Simulation summary

At the r²SCAN level, cubic H6 Ru1 Y1 Zn1 [F-43m, No. 216] shows a ΔE_f of -0.29 eV/atom. At the r²SCAN level, tetragonal Br4 K2 Mg1 [I4/mmm, No. 139] shows a ΔE_f of -1.85 eV/atom. According to r²SCAN, Ni3S2 [Im-3m] (no spin) has a ΔE_f of -0.13 eV/atom. When Ni3S2 (R32) is measured, the formation enthalpy is -216.31 kJ/mol (298 K). At the r²SCAN level, Yb2Pb [P63/mmc] shows a ΔE_f of -0.64 eV/atom. In the lab, Yb2Pb (Pnma) shows a formation enthalpy of -174.6 kJ/mol (298 K, Knudsen effusion mass spectrometry). At the r2SCANh level, hexagonal ordered Rb0.5K0.5VH3 [P-6m2, No. 187] shows a ΔE_f of -0.45 eV/atom. According to r2SCAN+rVV10, half-Heusler LuPtSb has a ΔE_f of -1.30 eV/atom. At the r²SCAN level, tetragonal Bi2 Pd15 Tl3 [P4/mmm, No. 123] shows a ΔE_f of -0.25 eV/atom. According to r2SCAN+rVV10, cubic B4 H16 Zr1 [P-43m, No. 215] has a ΔE_f of -0.19 eV/atom. At the r2SCAN+rVV10 level, beta-Ag2Te shows a ΔE_f of -0.08 eV/atom. In the lab, it shows a formation enthalpy of -37.24 kJ/mol. At the r²SCAN level, half-Heusler GdNiBi shows a ΔE_f of -0.72 eV/atom. According to GGA-PBE, cubic H6 La1 Li1 Ru1 [F-43m, No. 216] has a ΔE_f of -0.51 eV/atom. At the r²SCAN level, hexagonal Al1 Ni6 Ta1 [P63/mmc, No. 194] shows a ΔE_f of -0.40 eV/atom. At the r²SCAN level, orthorhombic As2 K2 Pt1 [Cmcm, No. 63] shows a ΔE_f of -0.63 eV/atom. At the HSEsol level, rhombohedral Al1 C4 N1 Si4 [R3m, No. 160] shows a ΔE_f of -0.54 eV/atom. According to r2SCAN+U, Ni5In2Si6O20 [P-1] has a ΔE_f of -2.33 eV/atom. At the r²SCAN level, hexagonal Hf1 Ti2 [P6/mmm, No. 191] shows a ΔE_f of -0.01 eV/atom. At the HSE level, orthorhombic Cs2 Li1 O4 P1 [Cmc21, No. 36] shows a ΔE_f of -2.32 eV/atom. According to r2SCAN+U+rVV10, orthorhombic Cl1 H1 Mn1 O1 [Pnma, No. 62] has a ΔE_f of -1.58 eV/atom. At the r²SCAN level, cubic Si1 Zr3 [Pm-3n, No. 223] shows a ΔE_f of -0.35 eV/atom. As measured, Si1 Zr3 (P42/n) has a formation enthalpy of -52 kcal/mol, or -0.564 eV/atom (single crystal, 298.15 K). According to r²SCAN, tetragonal Al1 As2 Cu1 Na2 [P-4m2, No. 115] has a ΔE_f of -0.54 eV/atom. According to GGA-PBE, NaCaP [F-43m] has a ΔE_f of -0.84 eV/atom. According to r²SCAN, beta-MnO2 has a ΔE_f of -2.01 eV/atom. Measurements on it find a formation enthalpy of -124.2 kcal/mol (pyrolusite, 298 K). At the GGA-PBE level, YAu2 [Fd-3m] shows a ΔE_f of -0.56 eV/atom. Experimentally, YAu2 (I4/mmm) has a formation enthalpy of -253.8 kJ/mol, or -0.8768 eV/atom (high-temperature direct synthesis calorimetry). According to r2SCAN+rVV10, tetragonal As1 K1 Tc1 [P4/nmm, No. 129] has a ΔE_f of -0.31 eV/atom.